At the HSE06 level, Hg<sub>3</sub>CdSe<sub>4</sub> in Pmn2<sub>1</sub> shows a calculated direct gap E<sub>g</sub>^dir of 0.29 eV and a calculated band gap including spin-orbit coupling of 0.17 eV.
At the r2SCAN+rVV10 level, Li<sub>3</sub>Mg<sub>2</sub>Zn<sub>7</sub>In<sub>3</sub>Se<sub>2</sub>S<sub>13</sub> in P1 shows a calculated direct gap E<sub>g</sub>^dir of 2.38 eV.
According to HSE06, AgCd<sub>2</sub>AlO<sub>4</sub> in I-42m has a calculated direct gap E<sub>g</sub>^dir of 1.78 eV and a calculated band gap including spin-orbit coupling of 1.34 eV.
At the HSE06 level, CsAgTe in Pmma shows a calculated direct gap E<sub>g</sub>^dir of 2.19 eV and a calculated band gap including spin-orbit coupling of 2.12 eV.
At the HSE06 level, Na<sub>3</sub>O(N<sub>3</sub>) in P4/mbm shows a calculated direct gap E<sub>g</sub>^dir of 3.64 eV.
According to HSE06, Sc7CrO12 in C2/c has a calculated direct gap E<sub>g</sub>^dir of 4.58 eV, a mass per unit volume of 4.00 g cm⁻³ and an energy relative to the most stable decomposition products of 12 meV per atom.
At the HSE06 level, Sr3AlO4F in I4/mcm shows a calculated direct gap E<sub>g</sub>^dir of 6.30 eV.
At the HSE06 level, GaAlW3O12 in P213 shows a calculated direct gap E<sub>g</sub>^dir of 6.15 eV.
Experiment gives KTaO3 (Pm-3m) a smallest direct gap of 4.15 eV (295 K, spectroscopic ellipsometry), a band gap of 3.5 eV (n-type) and a density of 6.97 g/cm³ (perovskite). At the r2SCANh level, KTaO3 in Pm-3m shows a calculated direct gap E<sub>g</sub>^dir of 4.07 eV, a calculated band gap including spin-orbit coupling of 3.29 eV, a mass per unit volume of 7.06 g cm⁻³ and an energy relative to the most stable decomposition products of -86 meV per atom.
According to HSE06, beta-selenium dioxide has a calculated direct gap E<sub>g</sub>^dir of 5.45 eV and a calculated band gap including spin-orbit coupling of 5.17 eV.
At the HSE06 level, KBaGd<sub>2</sub>ONI<sub>4</sub> in C2/m shows a calculated direct gap E<sub>g</sub>^dir of 2.20 eV and a calculated band gap including spin-orbit coupling of 1.90 eV.
At the HSE06 level, LaAgBiSb3O11 in P23 shows a calculated direct gap E<sub>g</sub>^dir of 2.16 eV.
According to r2SCAN+U+rVV10, WMoO<sub>6</sub> in P2<sub>1</sub>/m has a calculated direct gap E<sub>g</sub>^dir of 2.45 eV and a calculated band gap including spin-orbit coupling of 1.97 eV.
According to r2SCAN, Ba<sub>2</sub>Zr<sub>5</sub>N<sub>8</sub> in Cm has a calculated direct gap E<sub>g</sub>^dir of 1.37 eV.
At the HSE06 level, tristrontium tungstate in P2<sub>1</sub>/c shows a calculated direct gap E<sub>g</sub>^dir of 4.79 eV, a calculated band gap including spin-orbit coupling of 4.56 eV, a mass per unit volume of 6.13 g cm⁻³ and an energy relative to the most stable decomposition products of -35 meV per atom.
At the HSE06 level, YInSe<sub>3</sub> in R3m shows a calculated direct gap E<sub>g</sub>^dir of 1.57 eV and a calculated band gap including spin-orbit coupling of 1.42 eV.
At the HSE06+D3 level, BiScS<sub>3</sub> in Pnma shows a calculated direct gap E<sub>g</sub>^dir of 2.17 eV, a calculated band gap including spin-orbit coupling of 1.78 eV, a mass per unit volume of 5.26 g cm⁻³ and an energy relative to the most stable decomposition products of 6 meV per atom.
According to HSE06, TlSc<sub>3</sub>S<sub>5</sub> in C2/m has a calculated direct gap E<sub>g</sub>^dir of 2.57 eV and a calculated band gap including spin-orbit coupling of 2.37 eV.
At the HSE06 level, BiAsO<sub>3</sub> in P2<sub>1</sub>/c shows a calculated direct gap E<sub>g</sub>^dir of 4.07 eV.
At the HSE06 level, Bi<sub>2</sub>Si<sub>4</sub>O<sub>11</sub> in P2/c shows a calculated direct gap E<sub>g</sub>^dir of 5.28 eV.
According to HSE06, SrLaAlGeO<sub>6</sub> in P4/nmm has a calculated direct gap E<sub>g</sub>^dir of 5.16 eV and a calculated band gap including spin-orbit coupling of 5.15 eV.
According to HSE06, Tl<sub>3</sub>ScIn<sub>2</sub>Se<sub>6</sub> in C2/m has a calculated direct gap E<sub>g</sub>^dir of 0.69 eV and a calculated band gap including spin-orbit coupling of 0.31 eV.
Measurements on HgTe (zincblende, F-43m) find a band gap of 0.0 eV (298 K, zero-gap, direct). At the HSE06 level, mercury telluride in Pnma shows a calculated direct gap E<sub>g</sub>^dir of 1.40 eV.
According to HSE06, IrN2 in P21/c has a calculated direct gap E<sub>g</sub>^dir of 1.77 eV and a calculated band gap including spin-orbit coupling of 1.13 eV.